First-principles data

* Pd-Cu-In-Bi compound PdCu3InBi [P-6m2, #187]: r2SCAN DOS within ~0.2 eV of EF 0.318 states/eV per atom
* 6H-GeC [P63mc], started as P63mc (form 2): LDA average volume per atom 11.6 Å^3/atom
* PdSe (palladium monoselenide) [Fm-3m, #225]: SCAN (remark: doubtful: it includes the strain energy of another functional's geometry) energy relative to the P42/m phase 158.3 meV atom⁻¹
* wurtzite CdS [P63mc]: PBE G_VRH 17.18 GPa, VRH Young's modulus 46.59 GPa, elastic stiffness coefficient c11 78.46 GPa, elastic stiffness coefficient c12 45.17 GPa, elastic stiffness coefficient c13 37.86 GPa [experiment: shear modulus = 15 GPa (hexagonal, 293 K, polycrystal average from single-crystal data), Young's modulus = 42 GPa, C11 = 84.31 GPa (wurtzite, single crystal, 300 K, adiabatic), C12 = 52.08 GPa (wurtzite, single crystal, 300 K, adiabatic), C13 = 47.9 GPa (hexagonal, single crystal, 293 K, ultrasonic)]
* In2SbI, ultrathin sheet: RPBE (remark: doubtful) CBM depth below vacuum 2.56 eV
* wurtzite gallium monophosphide [P63mc, #186], +1% axial strain in the [11-20] direction: MS2 (remark: without LO-TO splitting) ω_max(Γ) 380 cm-1 [experiment: unstrained GaP (zinc blende, F-43m): highest zone-centre phonon = 367 cm⁻¹ (Raman spectroscopy)]
* rubidium tantalum niobium oxide (Rb2TaNbO6) [Fm-3m, #225]: PBEsol average volume per atom 13.1 Å^3/atom
* ScBN2 [Cmm2, #35], keeping the AlBN2 lattice: rev-vdW-DF2 ⟨dNN⟩ 1.514 angstrom, mean distance d_avg of the 3 nearest atoms from the Sc site 1.847 angstrom
* MgZn5Se3Te3 [P3m1], +1.12% shear strain between [11-20] and [0001]: vdW-DF-cx (remark: doubtful: the differences between the cells may be largely numerical noise or rounding) electron effective mass 0.12 m_0
* TaNbCN [P3m1, #156], under biaxial strain of -1.2% in the (0001) plane: PBE ε⊥ (normal to the (0001) plane) 1.208 %
* gallium aluminum oxide (GaAlO3) [R3c, #161], pressure: 2.5 GPa: PBEsol a-axis lattice constant 4.872 angstrom, cell parameter along the c axis 13.14 angstrom, ρ 5.337 g cm⁻³, ⟨dNN⟩ 1.878 angstrom, d_min(Ga–first shell) 1.909 angstrom, d_max from Ga to its first coordination shell 2.084 angstrom
* gamma-Ge3N4 [Fd-3m], -1.5% uniaxial strain along [001]: PBEsol average volume per atom 10.0 Å^3/atom